Simulation summary

Task: estimate the PBEsol result for hexagonal Bi2CoTm6 (P-62m, #189).
Answer: G-modulus 36 GPa and Young's modulus 92 GPa

Task: estimate the HSE06 result for CaTi2O5 (Pmmn).
Answer: computed lowest direct bandgap 4.91 eV, mass density 3.44 g/cc and E_compound − E_competing phases 11 meV atom⁻¹

Task: estimate the r2SCAN result for tetragonal Pd7MnGe2(103) surface (I4/mmm, #139).
Answer: surface energy σ 1.4 J/m2

Q: What does r2SCAN give for tetragonal Ir2CaSi2 (I4/mmm, #139)?
A: The average volume per atom is 17 Å^3/atom.

Task: estimate the the Boltzmann equation for a metal (on r²SCAN's electron-phonon coupling, with PBEsol's spin-orbit correction) result for orthorhombic IrSc3O (Cmcm, #63).
Answer: r2SCAN electron mean free path at room temperature, including any spin-orbit correction 3.0 nm, intrinsic (phonon-limited) resistivity ρe-ph at room temperature (r²SCAN plus SOC correction, if any) 102.63 μΩ·cm, r2SCAN resistivity of a square wire of width 8 nm at room temperature, including any spin-orbit correction 92.9 μΩ·cm, electron momentum relaxation time at room temperature (Drude model) 11.5 fs, resistivity anisotropy ρ_max/ρ_min (r2SCAN, with any spin-orbit correction) 2.16 and r2SCAN electron-phonon resistivity at room temperature in the lowest-resistivity direction, including any SOC correction 73.84 μΩ·cm

Q: What does HSE06 give for monoclinic Ga2Ag2Te3Se (C2, #5)?
A: The computed lowest direct bandgap is 1.26 eV.

Task: estimate the HSE06 result for BaTi2Nb2O6 (I4/mmm) (temperature: 300) (remark: without scattering by electrons; metallic, and in good metals electrons carry most of the heat; the lattice part leaves out scattering by electrons, so may be too high).
Answer: largest eigenvalue of the κl tensor at room temperature (HSE06 + BTE) 7.18 W/(m·K), mean phonon thermal conductivity κph at room temperature for isotopically pure material (Boltzmann transport, HSE06) 6.45 W/(m·K), HSE06 lattice thermal conductivity in the a direction at room temperature from the phonon BTE 7.18 W/(m·K), HSE06 phonon thermal conductivity in the b direction at room temperature from Boltzmann transport theory 7.18 W/(m·K) and κL along c at room temperature (HSE06, phonon BTE) 4.84 W/(m·K)

Q: What does r²SCAN+rVV10 give for monoclinic In4HgTe3 (C2/m, #12)?
A: The total magnetic moment per atom is 0.0 μ_B/atom.

Task: estimate the HSE06 result for monoclinic AlSrSiN3 (Cc, #9).
Answer: computed electronic band gap 4.6 eV

Q: What does r2SCAN give for rhombohedral Co2Fe2MnTi3 (R-3m, #166)?
A: The G-modulus is 90 GPa and the Young's modulus is 228 GPa.

Q: What does Boltzmann equation in r²SCAN give for monoclinic MgCa2Li4Si2N6 (C2/m, #12)?
A: The off-diagonal share of the lattice thermal conductivity at room temperature from r2SCAN Boltzmann transport is 7.00 %, the highest-to-lowest directional ratio of lattice thermal conductivity κl at room temperature obtained by solving the BTE with r2SCAN force constants is 1.67, the lattice thermal conductivity along the least conductive direction at room temperature (BTE, r2SCAN) is 5.95 W/(m·K), the mean fractional phonon linewidth ⟨Γ/ω⟩ at room temperature from r²SCAN is 2.2 % and the r2SCAN direction-averaged lattice thermal conductivity κL at room temperature is 7.4 W/(m·K).

Q: What does r2SCAN give for orthorhombic PdSr3P4 (Immm, #71)?
A: The mass density is 4.16 g/cc, the E_compound − E_competing phases is 37 meV atom⁻¹ and the electronic density of states at the Fermi level N(EF) is 0.19 per eV per atom.

Q: What does phonons at Γ and the response to a field (r²SCAN+rVV10) give for orthorhombic GaScS3 (Cmc21, #36) (temperature: 900, carriers: electrons, doping: 19)?
A: The static dielectric constant εs (AMSET input) is 11.2 and the effective polar optical phonon energy ħω_po is 45 meV.

Task: estimate the HSE06 result for rhombohedral LaKTe2 (R-3m, #166).
Answer: largest eigenvalue of the κl tensor at room temperature (HSE06 + BTE) 2.85 W/(m·K) and relative increase in HSE06 κph at room temperature with all elements monoisotopic 1.36 %

Q: What does r²SCAN+rVV10 give for hexagonal Mo3InSe3 (P63/m, #176)?
A: The total magnetic moment per atom is 0.0 μ_B/atom.

Task: estimate the r2SCAN result for RbSbTeO6 (Imma).
Answer: computed lowest direct bandgap 2.14 eV

Task: estimate the r²SCAN+rVV10 result for tetragonal Mo5Si3.
Answer: average volume per atom 14 Å^3/atom
Experiment gives it a volume of 14.17 Å³/atom (diffraction).

Task: estimate the r2SCAN result for the (112) surface of Ti4Rh3 (I4/mmm).
Answer: surface energy σ 2.0 J/m2

Task: estimate the r2SCAN result for monoclinic Zr4N5 (C2/m, #12).
Answer: ⟨ε2^inter⟩ (λ = 800–2500 nm) 10.7, average C_abs/V of a small sphere in water (λ = 700–1350 nm) 11.3 μm² per μm³ and average C_abs/V of a small sphere in water (λ = 400–700 nm) 7.8 μm² per μm³

Task: estimate the r2SCAN result for LaLuO3 (Pnma).
Answer: maximum directional lattice thermal conductivity at room temperature from the Boltzmann transport equation with r2SCAN 2.93 W/(m·K) and lattice thermal conductivity enhancement on isotopic purification at room temperature (r2SCAN) 0.13 %

Task: estimate the HSE06 result for monoclinic Ti2K6O7 (P21/c, #14) (carriers: electrons).
Answer: smallest vertical energy difference, up to 5 eV, between the electron band and the next band near the conduction band edge in HSE06 1.16 eV

Task: estimate the Boltzmann equation in r²SCAN+rVV10 result for monoclinic ZrSe3 (P21/m, #11) (temperature: 300).
Answer: lattice thermal conductivity (κxx + κyy + κzz)/3 at room temperature (r2SCAN, BTE) 4.44 W/(m·K), smallest principal value of the lattice thermal conductivity tensor at room temperature from r²SCAN with van der Waals interactions 0.93 W/(m·K), highest-to-lowest directional ratio of lattice thermal conductivity κl at room temperature obtained by solving the BTE with r2SCAN force constants 8.47, mean relative phonon linewidth at room temperature (dispersion-corrected r2SCAN) 2.2 % and off-diagonal share of the lattice thermal conductivity at room temperature from r2SCAN Boltzmann transport 2.00 %
Measurements on it find a thermal conductivity of 5.4 W/(m K) (polycrystal, 82% dense, 300 K, PPMS).

Task: estimate the r2SCAN result for orthorhombic Sc2YO4(001) surface (Cmcm, #63).
Answer: vacuum work function 3.6 eV

Task: estimate the r2SCAN result for rhombohedral Zr2GeTe(0001) surface (R3m, #160).
Answer: surface energy σ 1.1 J/m2